[PW91] rock-salt BaSe (Fm-3m): volume = 36.9 Å³/atom [measured: volume 35.94 Å³/atom (diffraction)]
[PET-OMAD-S (machine-learned potential)] B11 TiAg (P4/nmm) (remark: without LO-TO splitting): highest zone-center phonon = 290 cm-1